Task: estimate the PET-OMat-S (machine-learned potential) result for WRuSi [P-62m].
Answer: elastic stiffness constant C<sub>44</sub> 101.8 GPa

Q: What does PET-OMat-S (machine-learned potential) give for TiNbCN [P3m1]?
A: The elastic stiffness constant C<sub>44</sub> is 52.33 GPa, the Voigt-Reuss-Hill Poisson ratio ν<sub>VRH</sub> is 0.310, the longitudinal sound velocity v<sub>l</sub> (polycrystalline) is 7.887 km s⁻¹, the transverse acoustic velocity v<sub>T</sub> in polycrystalline form is 4.137 km s⁻¹ and the Debye temperature derived from elastic moduli is 621.3 K.
Experimentally, TiNbCN (alloy, Fm-3m) has a Poisson's ratio of 0.22 (sound velocity).

Q: What does PET-OMAD-S (machine-learned potential) give for AlB2 [P6/mmm] (on the lattice of MgB2)?
A: The elastic stiffness constant C<sub>44</sub> is 0.63 GPa.

Task: estimate the PET-OMat-S (machine-learned potential) result for Ti<sub>2</sub>Ru<sub>4</sub>NiAl<sub>3</sub> [P4mm].
Answer: elastic stiffness constant C<sub>44</sub> 85.34 GPa

Task: estimate the PET-OMAD-S (machine-learned potential) result for CaLaSn<sub>6</sub> [P4/mmm].
Answer: elastic stiffness constant C<sub>44</sub> 26.49 GPa

Task: estimate the GGA-PBE result for wurtzite GaN [P6<sub>3</sub>mc].
Answer: elastic stiffness constant C<sub>44</sub> 84.77 GPa, Voigt-Reuss-Hill Poisson ratio ν<sub>VRH</sub> 0.273, Vickers hardness (empirical model) 14.86 GPa, longitudinal sound velocity v<sub>l</sub> (polycrystalline) 7.418 km s⁻¹, transverse acoustic velocity v<sub>T</sub> in polycrystalline form 4.149 km s⁻¹ and Debye temperature derived from elastic moduli 597.9 K
When GaN (P63mc) is measured, the C44 is 105 GPa (wurtzite), the Poisson's ratio is 0.183 (298 K), the Knoop hardness is 10.8 GPa (wurtzite, 300 K), the longitudinal speed of sound is 7.8 km/s (from the single-crystal elastic constants), the transverse speed of sound is 4.44 km/s (from the single-crystal elastic constants) and the Debye temperature is 600 K (298 K).

Q: What does PBE+D3(BJ) give for MgSnN2 [R3m]?
A: The elastic stiffness constant C<sub>44</sub> is 40.81 GPa, the Voigt-Reuss-Hill Poisson ratio ν<sub>VRH</sub> is 0.303, the longitudinal sound velocity v<sub>l</sub> (polycrystalline) is 6.112 km s⁻¹, the transverse acoustic velocity v<sub>T</sub> in polycrystalline form is 3.252 km s⁻¹ and the Debye temperature derived from elastic moduli is 443.9 K.

Q: What does MACE-MPA-0 (machine-learned potential) give for HgZnSeTe [R3m]?
A: The elastic stiffness constant C<sub>44</sub> is 14.73 GPa, the Voigt-Reuss-Hill Poisson ratio ν<sub>VRH</sub> is 0.323, the longitudinal sound velocity v<sub>l</sub> (polycrystalline) is 3.120 km s⁻¹, the transverse acoustic velocity v<sub>T</sub> in polycrystalline form is 1.595 km s⁻¹ and the Debye temperature derived from elastic moduli is 170.7 K.

Q: What does MACE-MPA-0 (machine-learned potential) give for TiVC [P3m1]?
A: The elastic stiffness constant C<sub>44</sub> is 45.49 GPa, the Voigt-Reuss-Hill Poisson ratio ν<sub>VRH</sub> is 0.341, the longitudinal sound velocity v<sub>l</sub> (polycrystalline) is 7.593 km s⁻¹, the transverse acoustic velocity v<sub>T</sub> in polycrystalline form is 3.726 km s⁻¹ and the Debye temperature derived from elastic moduli is 545.1 K.

Task: estimate the PET-MAD-S 1.6 (machine-learned potential) result for Sn3Ge3N8 [R3].
Answer: elastic stiffness constant C<sub>44</sub> 60.51 GPa, Voigt-Reuss-Hill Poisson ratio ν<sub>VRH</sub> 0.305, Vickers hardness (empirical model) 10.09 GPa, longitudinal sound velocity v<sub>l</sub> (polycrystalline) 6.212 km s⁻¹, transverse acoustic velocity v<sub>T</sub> in polycrystalline form 3.290 km s⁻¹ and Debye temperature derived from elastic moduli 463.5 K

Task: estimate the PET-OMat-S (machine-learned potential) result for TiWRh<sub>2</sub> [P4/mmm].
Answer: elastic stiffness constant C<sub>44</sub> 78.92 GPa, Voigt-Reuss-Hill Poisson ratio ν<sub>VRH</sub> 0.340, longitudinal sound velocity v<sub>l</sub> (polycrystalline) 5.264 km s⁻¹, transverse acoustic velocity v<sub>T</sub> in polycrystalline form 2.594 km s⁻¹ and Debye temperature derived from elastic moduli 352.2 K

Task: estimate the PET-OMat-S (machine-learned potential) result for YLi<sub>2</sub>B<sub>2</sub>C [I4/mmm].
Answer: elastic stiffness constant C<sub>44</sub> 26.07 GPa and Voigt-Reuss-Hill Poisson ratio ν<sub>VRH</sub> 0.295

Task: estimate the EAM (force field) result for CoNi2Pd [P3m1].
Answer: elastic stiffness constant C<sub>44</sub> 45.22 GPa, Voigt-Reuss-Hill Poisson ratio ν<sub>VRH</sub> 0.337, longitudinal sound velocity v<sub>l</sub> (polycrystalline) 4.841 km s⁻¹, transverse acoustic velocity v<sub>T</sub> in polycrystalline form 2.399 km s⁻¹ and Debye temperature derived from elastic moduli 348.6 K

Task: estimate the GGA-PBEsol result for Na<sub>2</sub>Cd<sub>3</sub>Se<sub>4</sub> [P-43m].
Answer: elastic stiffness constant C<sub>44</sub> 11.29 GPa

Q: What does SevenNet-l3i5 (machine-learned potential) give for ZrGeO<sub>4</sub> [P-42<sub>1</sub>m]?
A: The elastic stiffness constant C<sub>44</sub> is 94.30 GPa, the Voigt-Reuss-Hill Poisson ratio ν<sub>VRH</sub> is 0.289, the longitudinal sound velocity v<sub>l</sub> (polycrystalline) is 7.656 km s⁻¹, the transverse acoustic velocity v<sub>T</sub> in polycrystalline form is 4.173 km s⁻¹ and the Debye temperature derived from elastic moduli is 613.8 K.

Task: estimate the MACE-MPA-0 (machine-learned potential) result for In<sub>2</sub>Ga<sub>2</sub>AlP<sub>5</sub> [R3m].
Answer: elastic stiffness constant C<sub>44</sub> 32.41 GPa, Voigt-Reuss-Hill Poisson ratio ν<sub>VRH</sub> 0.293, Vickers hardness (empirical model) 5.523 GPa, longitudinal sound velocity v<sub>l</sub> (polycrystalline) 5.624 km s⁻¹, transverse acoustic velocity v<sub>T</sub> in polycrystalline form 3.042 km s⁻¹ and Debye temperature derived from elastic moduli 354.7 K

Q: What does PET-OMat-S (machine-learned potential) give for ReNiP [P-62m]?
A: The elastic stiffness constant C<sub>44</sub> is 81.32 GPa, the Voigt-Reuss-Hill Poisson ratio ν<sub>VRH</sub> is 0.326, the longitudinal sound velocity v<sub>l</sub> (polycrystalline) is 5.555 km s⁻¹, the transverse acoustic velocity v<sub>T</sub> in polycrystalline form is 2.824 km s⁻¹ and the Debye temperature derived from elastic moduli is 410.9 K.

Task: estimate the MACE-MPA-0 (machine-learned potential) result for BaHfS<sub>2</sub> [R3m].
Answer: elastic stiffness constant C<sub>44</sub> 9.45 GPa and Voigt-Reuss-Hill Poisson ratio ν<sub>VRH</sub> 0.433

Q: What does PET-OMat-S (machine-learned potential) give for Na<sub>2</sub>NiCoAs<sub>2</sub> [P-4m2]?
A: The elastic stiffness constant C<sub>44</sub> is 21.30 GPa.

Q: What does PET-OMat-S (machine-learned potential) give for HfSn<sub>5</sub>N<sub>8</sub> [I-4]?
A: The elastic stiffness constant C<sub>44</sub> is 65.32 GPa, the Voigt-Reuss-Hill Poisson ratio ν<sub>VRH</sub> is 0.326, the longitudinal sound velocity v<sub>l</sub> (polycrystalline) is 4.754 km s⁻¹, the transverse acoustic velocity v<sub>T</sub> in polycrystalline form is 2.416 km s⁻¹ and the Debye temperature derived from elastic moduli is 322.7 K.

Task: estimate the PET-OMAD-S (machine-learned potential) result for AuPd<sub>4</sub> [R-3m].
Answer: elastic stiffness constant C<sub>44</sub> 33.65 GPa, Voigt-Reuss-Hill Poisson ratio ν<sub>VRH</sub> 0.406, longitudinal sound velocity v<sub>l</sub> (polycrystalline) 4.122 km s⁻¹, transverse acoustic velocity v<sub>T</sub> in polycrystalline form 1.641 km s⁻¹ and Debye temperature derived from elastic moduli 224.3 K

Q: What does DFT-LDA give for ScTe [Fm-3m]?
A: The elastic stiffness constant C<sub>44</sub> is 17.67 GPa.

Task: estimate the MACE-MPA-0 (machine-learned potential) result for AlB<sub>2</sub>P<sub>2</sub>Sb [P3m1].
Answer: elastic stiffness constant C<sub>44</sub> 34.33 GPa, Voigt-Reuss-Hill Poisson ratio ν<sub>VRH</sub> 0.322, Vickers hardness (empirical model) 5.454 GPa, longitudinal sound velocity v<sub>l</sub> (polycrystalline) 6.007 km s⁻¹, transverse acoustic velocity v<sub>T</sub> in polycrystalline form 3.080 km s⁻¹ and Debye temperature derived from elastic moduli 400.4 K

Task: estimate the PET-OMAD-S (machine-learned potential) result for ZnGeN<sub>2</sub> [R3m].
Answer: elastic stiffness constant C<sub>44</sub> 68.35 GPa, Voigt-Reuss-Hill Poisson ratio ν<sub>VRH</sub> 0.289, longitudinal sound velocity v<sub>l</sub> (polycrystalline) 6.613 km s⁻¹, transverse acoustic velocity v<sub>T</sub> in polycrystalline form 3.604 km s⁻¹ and Debye temperature derived from elastic moduli 530.3 K

Q: What does MACE-MPA-0 (machine-learned potential) give for Zr<sub>2</sub>TiSe<sub>6</sub> [P-3m1]?
A: The elastic stiffness constant C<sub>44</sub> is 18.44 GPa.

Task: estimate the MACE-MPA-0 (machine-learned potential) result for Ni2TeO6 [P42/mnm].
Answer: elastic stiffness constant C<sub>44</sub> 64.26 GPa, Voigt-Reuss-Hill Poisson ratio ν<sub>VRH</sub> 0.281, longitudinal sound velocity v<sub>l</sub> (polycrystalline) 6.060 km s⁻¹, transverse acoustic velocity v<sub>T</sub> in polycrystalline form 3.344 km s⁻¹ and Debye temperature derived from elastic moduli 501.9 K

Task: estimate the MACE-MPA-0 (machine-learned potential) result for yuanjiangite (AuSn).
Answer: elastic stiffness constant C<sub>44</sub> 16.49 GPa

Q: What does SevenNet-0 (machine-learned potential) give for Cu4AlSi [P-6m2]?
A: The elastic stiffness constant C<sub>44</sub> is 1.02 GPa.

Q: What does MACE-MPA-0 (machine-learned potential) give for Cd<sub>5</sub>SeTe<sub>4</sub> [R3m]?
A: The elastic stiffness constant C<sub>44</sub> is 9.99 GPa.

Q: What does MEAM (force field) give for Fe3Co2Ni [P4/mmm]?
A: The elastic stiffness constant C<sub>44</sub> is 140.0 GPa and the Voigt-Reuss-Hill Poisson ratio ν<sub>VRH</sub> is 0.353.

Task: estimate the PET-MAD-S 1.6 (machine-learned potential) result for TaP [P-6m2] (in the unit cell of MoP).
Answer: elastic stiffness constant C<sub>44</sub> 246.6 GPa

Task: estimate the GGA-PBEsol result for half-Heusler HfPtGe.
Answer: elastic stiffness constant C<sub>44</sub> 83.11 GPa, Voigt-Reuss-Hill Poisson ratio ν<sub>VRH</sub> 0.322, longitudinal sound velocity v<sub>l</sub> (polycrystalline) 4.405 km s⁻¹, transverse acoustic velocity v<sub>T</sub> in polycrystalline form 2.255 km s⁻¹ and Debye temperature derived from elastic moduli 282.0 K